## cubic Laves phase Rh<sub>2</sub>Gd
vdW-DF2 results
formation energy: -0.77 eV/atom
experimental value: formation enthalpy = -196 kJ/mol (give or take 0.017, by direct synthesis calorimetry)

## TiMn2 [P63/mmc]
vdW-DF3-opt2 results
formation energy: -0.32 eV/atom
experimental value: formation enthalpy = -87 kJ/mol (give or take 0.023, at 298 K, by drop calorimetry)

## orthorhombic perovskite MnNaF<sub>3</sub>
rev-vdW-DF2 results
formation energy: -2.61 eV/atom

## OsO<sub>4</sub> [C2/c]
r2SCAN results
formation energy: -1.01 eV/atom
experimental value: formation enthalpy = -386 kJ/mol, or -0.8 eV/atom (298 K)

## Pb2O3 [P21/c]
revPBE+D3 results
formation energy: -0.95 eV/atom
experimental value: formation enthalpy = -491.7 kJ/mol (298 K)

## PtAs<sub>2</sub> [Pa-3]
r²SCAN+rVV10 results
formation energy: -0.60 eV/atom
experimental value: formation enthalpy = -176 kJ/mol (give or take 0.051, at 298 K, from decomposition pressures by torsion effusion)

## EuSe2 [I4/mcm]
HSE06 results
formation energy: -1.49 eV/atom

## NaCl-type AgF
PBE results
formation energy: -0.93 eV/atom
experimental value: formation enthalpy = -48.5 kcal/mol (NaCl type, 298 K)

## cubic TiSrO<sub>3</sub>
rVV10 results
formation energy: -3.38 eV/atom
experimental value: formation enthalpy = -1670.7 kJ/mol (cubic, 298 K)

## Re2Al [I4/mmm]
optB86b-vdW results
formation energy: -0.24 eV/atom

## LiH<sub>3</sub>Se<sub>2</sub>O<sub>6</sub> [Pc]
MS2 results
formation energy: -1.05 eV/atom
experimental value: formation enthalpy = -1371.7 kJ/mol, or -1.1847 eV/atom (single crystal, 298.15 K, solution calorimetry)

## rutile (TiO<sub>2</sub>)
PBE results
formation energy: -3.02 eV/atom
experimental value: formation enthalpy = -944 kJ/mol, or -3.261 eV/atom (rutile, 298 K)